Calculated properties

According to r2SCAN+rVV10, a sulfur-on-chlorine substitution (site 2 of 2) in tetragonal Rb2NiCl5 (I4mm) (1 in every 20 substituted) has a calculated largest E_g near the Fermi energy of 0.522 eV and a calculated HOMO-LUMO gap of 0.522 eV.
According to HISS, Se substituting for O (site 3 of 5) in CaGe2O5 (P-1) (10% Se) has a calculated largest E_g near the Fermi energy of 4.231 eV and a calculated HOMO-LUMO gap of 4.231 eV.
According to DFT-LDA, Cd substituting for Zn (site 3 of 3) in Zn3Mo2O9 (P21/m) (1 in 6) has a calculated largest E_g near the Fermi energy of 2.947 eV and a calculated HOMO-LUMO gap of 2.947 eV.
According to GGA-PBEsol, an indium-on-silicon substitution in orthorhombic MgCu2SiS4 (Pmn2_1) (1 in every 4 substituted) has a calculated largest E_g near the Fermi energy of 1.575 eV and a calculated HOMO-LUMO gap of 0.000 eV. As measured, undoped MgCu2SiS4 (orthorhombic, Pmn21) has a band gap of 3.2 eV.
At the GGA-PBEsol level, rhombohedral Ba3Cr2S6 (R-3c) (remark: not the ground state) shows a calculated largest E_g near the Fermi energy of 0.573 eV and a calculated HOMO-LUMO gap of 0.573 eV.
According to PBE0-1/3, tetragonal HfTiNiSi2 (I-4m2) (remark: doubtful) has a calculated largest E_g near the Fermi energy of 0.661 eV and a calculated HOMO-LUMO gap of 0.661 eV.
According to GW (G₀W₀@r2SCAN), 1T-hafnium diselenide (P-3m1) has a calculated largest E_g near the Fermi energy of 1.099 eV and a calculated HOMO-LUMO gap of 1.099 eV. Experimentally, it has a band gap of 1.13 eV (CdI2 type, indirect, optical absorption).
At the HSE06 hybrid DFT level, chalcopyrite silver indium telluride shows a calculated largest E_g near the Fermi energy of 0.989 eV and a calculated HOMO-LUMO gap of 0.989 eV. Measurements on it find a band gap of 0.96 eV (chalcopyrite).
According to HSE06 hybrid DFT, triclinic BaPdI4O12 (P1) has a calculated largest E_g near the Fermi energy of 3.938 eV and a calculated HOMO-LUMO gap of 3.938 eV. When it is measured, the band gap is 1.97 eV (UV-vis diffuse reflectance).
At the LC-ωPBE level, a substitutional fluorine atom in silicon (1 in every 32 substituted) shows a calculated largest E_g near the Fermi energy of 4.747 eV, a calculated HOMO-LUMO gap of 4.747 eV, a total magnetic moment per cell of 1 μB and a largest single-site spin moment (m_max) of 0.281 μB. As measured, undoped Si (diamond, Fd-3m) has a band gap of 1.11 eV (298 K).
At the GW (G₀W₀@r2SCAN) level, a mercury-on-zinc substitution in monoclinic Cu2ZnSiSTe3 (Cm) (1 in every 4 substituted) shows a calculated largest E_g near the Fermi energy of 0.661 eV and a calculated HOMO-LUMO gap of 0.661 eV.
At the HSE06 hybrid DFT level, monoclinic ZnN2H4Te (P2_1) shows a calculated largest E_g near the Fermi energy of 3.103 eV and a calculated HOMO-LUMO gap of 3.103 eV.
According to HSE06 hybrid DFT, a bismuth-on-calcium substitution in antiperovskite Ca3SnO (1 in every 21 substituted) (remark: doubtful: the cell isn't fully relaxed) has a calculated largest E_g near the Fermi energy of 0.379 eV and a calculated HOMO-LUMO gap of 0.000 eV.
According to HSE06 hybrid DFT, rhombohedral Mg3Zn4O7 (R3) has a calculated largest E_g near the Fermi energy of 3.484 eV and a calculated HOMO-LUMO gap of 3.484 eV.
According to r2SCAN+D4, tetragonal InGa2AlSb4 (P-42m) has a calculated largest E_g near the Fermi energy of 0.528 eV and a calculated HOMO-LUMO gap of 0.528 eV.
At the r2SCANh level, Na substituting for Sr in SrY2O4 (Cmcm) (16.7% Na) shows a calculated largest E_g near the Fermi energy of 4.088 eV, a total magnetic moment per cell of 1 μB and a largest single-site spin moment (m_max) of 0.135 μB. When undoped SrY2O4 (Pnma) is measured, the band gap is 6.1 eV (vacuum-ultraviolet reflectance).